First-principles data

At the HSE06 hybrid DFT level, Al<sub>2</sub>Cd (No. 225) shows a formation energy per atom of 0.27 eV per atom.
At the AM05 level, AlFe (No. 74) (at 2 GPa) shows a magnetic moment per atom of 0.81 μB/atom.
At the TM level, Zr3Rh2In3 (P-62m) shows a calculated band gap of 0.00 eV.
According to AM05, bronze-phase O<sub>2</sub>Ti has a mean atomic volume of 11.9 Å³/atom. Measurements on O2Ti (P42/mnm) find a volume of 10.38 Å³/atom (diffraction).
At the DFT (PBEsol) level, C<sub>2</sub>SbSc<sub>4</sub>Sn (No. 187) shows a shear modulus (VRH average) of 68.39 GPa, a Hill Young's modulus E<sub>H</sub> of 168.0 GPa, a C11 of 205.3 GPa, a C12 of 62.18 GPa, a C13 of 48.58 GPa and a C33 of 200.0 GPa.
At the WC level, BaSi<sub>4</sub>Sr (No. 216) shows a calculated band gap of 0.38 eV.
At the SevenNet-0 (machine-learned potential) level, AgLaPd<sub>2</sub>Pt<sub>2</sub> (No. 44) shows a frequency of the lowest Γ-point optical mode (negative values denote imaginary frequencies) of 37.63 cm^-1.
According to DFT (PBEsol), Cu<sub>2</sub>Ge<sub>2</sub>MgSr (No. 164) (remark: without LO-TO splitting) has a maximum zone-center phonon frequency (no LO-TO splitting) of 263 cm^-1.